When PbTi2SnO6 in P4mm is calculated with HSEsol, the calculated minimum direct energy gap is 2.985 eV.
We ran DFT-PBEsol on SiSe2 in P6222 and found that its calculated minimum direct energy gap is 0.915 eV.
When trigonal MgCdZn₂O₄ in P3m1 (+1% uniaxial strain along [11-20]) is calculated with HSE06@PBE, the calculated minimum direct energy gap is 1.921 eV.
When trigonal ZrSiC₂ in P3m1 is calculated with DFT-PBE, the calculated minimum direct energy gap is 1.022 eV.
When WPbSi2O8 in Pm is calculated with DFT-r2SCAN, the calculated minimum direct energy gap is 0.970 eV.
When cubic inverse perovskite Ca₃GeO is calculated with DFT-r2SCAN, the calculated minimum direct energy gap is 0.245 eV. In the lab, Ca3GeO (Imma) shows a band gap of 0.8 eV (powder, diffuse reflectance).
We ran B3LYP on trigonal In₄Te₂SeS in P3m1 (+6.75% shear strain between [0001] and [1-100]) (remark: doubtful: the step to a band edge, which was taken from another method's bands, may not hold here) and found that its calculated minimum direct energy gap is 0.982 eV.
When orthorhombic GeZrO₄ in Cmmm (-1% uniaxial strain along [010]) is calculated with DFT (LDA), the calculated minimum direct energy gap is 1.284 eV.
We ran HSE06@PBE on Sn2Ge2SeTe3 in Cm (-0.75% uniaxial strain along [001]) and found that its calculated minimum direct energy gap is 0.704 eV.
When monoclinic Sn₂GeSi₃N₈ in Pm is calculated with HSE06@PBE, the calculated minimum direct energy gap is 3.316 eV.
We ran DFT-PBEsol on α-beryllium sulfate and found that its calculated minimum direct energy gap is 7.160 eV.
When trigonal Cd₆SSe₅ in P3m1 is calculated with vdW-DF-cx, the calculated minimum direct energy gap is 0.680 eV.
When zinc blende beryllium sulfide in F4̄3m (+1.5% uniaxial strain along [001]) is calculated with rSCAN, the calculated minimum direct energy gap is 6.131 eV.
We ran DFT-r2SCAN on rhombohedral In₂Al₂P₃As in R3m (on the lattice of In2Ga2P3As) and found that its calculated minimum direct energy gap is 1.351 eV.
We ran DFT-PBE on a sheet of WMo2S6 and found that its calculated minimum direct energy gap is 1.619 eV.
We ran HSE06@PBE on monoclinic Zn₄SbB₃O₁₀ in Cm (on the lattice of Cd4SbB3O10) and found that its calculated minimum direct energy gap is 4.162 eV.
We ran PBE0@PBE on Rb3GaP2 in C2/c and found that its calculated minimum direct energy gap is 2.538 eV.
When cubic cadmium selenide in F4̄3m is calculated with PBE0, the calculated minimum direct energy gap is 1.809 eV. In experiments on it, the band gap is 1.7 eV (sphalerite, 300 K, direct).
We ran DFT-PBEsol on hexagonal SiO₂ (silica) in P6₂22 (-3% biaxial strain in the (0001) plane, other dimensions held) and found that its calculated minimum direct energy gap is 5.787 eV. In the lab, unstrained SiO2 (P42/mnm) shows an optical gap of 8.75 eV (single crystal, 290 K, optical absorption threshold).
When monoclinic ordered In₀.₅Ga₁.₅O₃ in Cm is calculated with DFT-HSE06, the calculated minimum direct energy gap is 3.614 eV. As measured, In0.5Ga1.5O3 (alloy, monoclinic beta-Ga2O3 type (dominant), C2/m) has a band gap of 4.55 eV (film).
When monoclinic Al₃PAsSb in Cm (+1.5% biaxial strain in the (001) plane) is calculated with GW (G0W0@PBE), the calculated minimum direct energy gap is 1.590 eV.
We ran GW (G0W0@PBE) on hawleyite (cadmium sulfide) (+1.5% biaxial strain in the (110) plane, other dimensions held) and found that its calculated minimum direct energy gap is 1.809 eV. In experiments on unstrained CdS (sphalerite, F-43m), the band gap is 2.42 eV (298 K).
When Cd2SSe in P3m1 (at 1.5 GPa) is calculated with HSE06@PBE, the calculated minimum direct energy gap is 1.670 eV.
We ran HSEsol on orthorhombic ordered Zr₀.₇₅Ti₀.₂₅Se₂ in Pmm2 and found that its calculated minimum direct energy gap is 1.010 eV.